Within DFT (r2SCAN), Hf3Cu8 (Pnma) is found to have a spectral width of the indefinite-permittivity range of 0.00 eV and an absorptive part ε2 of the interband dielectric function averaged from 800 to 2500 nm of 56.

Ti2Fe3Al (P63/mmc) was studied in DFT (r2SCAN), where its unscreened Drude plasma frequency ħω_p equals 3.06 eV, its lowest principal unscreened plasma frequency equals 2.59 eV, its energy of the lowest-lying plasmon equals 18.13 eV, its −Re(ε)/Im(ε) at a wavelength of 633 nm equals 0.06, its total solar absorptance of an opaque surface equals 39 % and its T_vis of a 10 nm film equals 19 %.

Ce2SCl4 (C2/c) was studied in r2SCAN+U, where its Vzz at the S nucleus equals 1.39 ×10²¹ V/m², its EFG asymmetry parameter η at the S site equals 0.43, its magnitude of the S quadrupole coupling constant equals 2.33 MHz and its highest NQR transition frequency for S equals 1.20 MHz.

Within DFT (r2SCAN), Ca8Mg (I4/mmm) is found to have an optical dielectric constant (real part, 633 nm) of -9.8 and an imaginary permittivity ε″ at 633 nm of 4.5.

Within DFT (r2SCAN), Ta3B2As (P63/mmc) is found to have an optical dielectric constant (real part, 633 nm) of 6.6 and an imaginary permittivity ε″ at 633 nm of 22.

Within DFT (r2SCAN), ScMgZr4 (P21/m) is found to have a Sc 3d projected DOS at the Fermi level (states/eV per Sc atom) of 0.93 and a Zr 4d projected DOS at the Fermi level (states/eV per Zr atom) of 1.35.

SrPt2InSi (P4/nmm) was studied in DFT (r2SCAN), where its perceptual lightness L* equals 81, its CIELAB red-green coordinate a* equals 0.00, its b* coordinate in CIELAB colour space equals 4 and its C*ab equals 4.

NbVCo (Imma) was studied in DFT (r2SCAN), where its elastic stiffness constant C11 equals 316 GPa, its elastic stiffness constant C12 equals 119 GPa, its elastic stiffness constant C13 equals 181 GPa, its elastic stiffness constant C22 equals 345 GPa, its elastic stiffness constant C23 equals 132 GPa and its elastic stiffness constant C33 equals 306 GPa.

RbNpO3 (Pm-3m) was studied in hybrid DFT (HSE06), where its calculated energy gap equals 1.58 eV.

FeAlTeO6 (P-31c) was studied in r2SCAN+U, where its bandgap pressure coefficient αP equals 20.0 meV/GPa, its calculated volume deformation potential of the band gap aV equals -3.76 eV, its calculated volume deformation potential of the minimum direct band gap equals -3.76 eV, its d(log moment)/d(log volume) equals 0.00 and its bulk modulus equals 188 GPa.

Ca5CuAu2 (Pbam) was studied in DFT (r2SCAN), where its T_vis of a 10 nm film equals 44 %, its spectral width of the indefinite-permittivity range equals 0.00 eV and its absorptive part ε2 of the interband dielectric function averaged from 800 to 2500 nm equals 33.

Cs2RbV3F12 (P-1) was studied in r2SCAN+U, where its V/N equals 17.1 Å^3/atom.

Within DFT (r2SCAN), Zn2Ga5 (C2/c) is found to have a R at λ = 450 nm of 84 %, a R at λ = 550 nm of 82 %, a R at λ = 633 nm of 81 % and a R at λ = 650 nm of 82 %.

Within DFT (r2SCAN), Sr3Ca4Mg (P4/mmm) is found to have an imaginary part of the interband dielectric function at 3 eV of 2.5 and an imaginary part of the interband dielectric function at 5 eV of 2.2.

Within DFT (r2SCAN), Fr2PbO3 (Cmcm) is found to have a shortest Pb–O distance of 2.05 Å and a shortest Fr–O distance of 3.09 Å.

Within DFT (r2SCAN), Hf2NbFe (P4/mmm) is found to have a spectral width of the indefinite-permittivity range of 0.00 eV and an absorptive part ε2 of the interband dielectric function averaged from 800 to 2500 nm of 45.

Within DFT (r2SCAN), Rb2B2P2O9 (P-1) is found to have a magnitude of the B quadrupole coupling constant of 0.644 MHz, a highest NQR transition frequency for B of 0.324 MHz, a Vzz at the P nucleus of -4.61 ×10²¹ V/m² and an EFG asymmetry parameter η at the P site of 0.04.

BaAuAl (P4/nmm) was studied in DFT (r2SCAN), where its imaginary part of the interband dielectric function at 0.5 eV equals 29, its imaginary part of the interband dielectric function at 0.75 eV equals 22, its imaginary part of the interband dielectric function at 1 eV equals 22, its imaginary part of the interband dielectric function at 1.25 eV equals 22, its imaginary part of the interband dielectric function at 1.5 eV equals 17 and its imaginary part of the interband dielectric function at 2 eV equals 19.

In experiments on Ni(OH)2 (P-3m1), the volume is 7.80 Å³/atom (293 K, diffraction). Within r2SCAN+U, nickel(II) hydroxide (Ni(OH)2) (Cm) is found to have a V/N of 7.5 Å^3/atom.

Within r2SCAN+rVV10, Ba4N2F (R-3m) is found to have a number of electrons in occupied 5p states per Ba atom of 5.9, an occupied Ba 5p band center relative to the Fermi level of -13.80 eV, a number of electrons in occupied 2p states per N atom of 4.7, an occupied N 2p band center relative to the Fermi level of -1.86 eV, a number of electrons in occupied 2p states per F atom of 5.7 and an occupied F 2p band center relative to the Fermi level of -7.10 eV.

Within r2SCAN+rVV10, C3H13CaO11P (P21) is found to have an electron effective mass m* of 2.00 m₀.

Gd2AgHg (Fm-3m) was studied in DFT (r2SCAN), where its number of electrons in occupied 5d states per Hg atom equals 9.8 and its occupied Hg 5d band center relative to the Fermi level equals -7.84 eV.

Within DFT (r2SCAN), ScPtGaSi (C2/m) is found to have an optical dielectric constant (real part, 633 nm) of 5.2 and an imaginary permittivity ε″ at 633 nm of 25.

Within DFT (r2SCAN), Zr4ZnC2Sb (P-6m2) is found to have a number of electrons in occupied 5s states per Sb atom of 1.6, an occupied Sb 5s band center relative to the Fermi level of -10.08 eV, a number of electrons in occupied 5p states per Sb atom of 3.5 and an occupied Sb 5p band center relative to the Fermi level of -3.68 eV.

Within r2SCAN+rVV10, cesium dodecachlorododecaborate (Cs2B12Cl12) (Fm-3) is found to have a Vzz at the Cs nucleus of 0.00 ×10²¹ V/m², a Vzz at the B nucleus of 0.77 ×10²¹ V/m², an EFG asymmetry parameter η at the B site of 0.06, a magnitude of the B quadrupole coupling constant of 0.752 MHz, a highest NQR transition frequency for B of 0.376 MHz and a Vzz at the Cl nucleus of 23.5 ×10²¹ V/m².

Within DFT (r2SCAN), TaRhPd (Cmcm) (remark: metallic, and in good metals electrons carry most of the heat) is found to have a K/G of 3.99, a longitudinal speed of sound of 4.79 km s⁻¹, a sound velocity vT (shear mode) of 2.07 km s⁻¹, an average sound speed v_avg of 2.34 km s⁻¹, a θ_Debye of 280 K and an amorphous limit of the lattice thermal conductivity of 0.80 W/m·K.

Within DFT (r2SCAN), Pb2Mg(BO3)2 (C2/m) is found to have an electron effective mass m* of 0.52 m₀.

Within DFT (r2SCAN), Mg2OsH4 (Cmcm) is found to have a V/N of 10.1 Å^3/atom.

SrMgAlSn2 (I-4m2) was studied in DFT (r2SCAN), where its absorptive part ε2 of the interband dielectric function averaged from 800 to 2500 nm equals 16.

Na4HgAs2 (R-3m) was studied in r2SCAN with spin–orbit coupling, where its r2SCAN band gap with spin-orbit coupling equals 0.90 eV.

Au2CuGa (Amm2) was studied in DFT (r2SCAN), where its average partial charge on gold by Bader partitioning equals -0.51 e, its average partial charge on copper by Bader partitioning equals 0.33 e and its average partial charge on gallium by Bader partitioning equals 0.68 e.

Ta6RhPt5 (Immm) was studied in DFT (r2SCAN), where its Vzz at the Rh nucleus equals -5.63 ×10²¹ V/m² and its EFG asymmetry parameter η at the Rh site equals 0.01.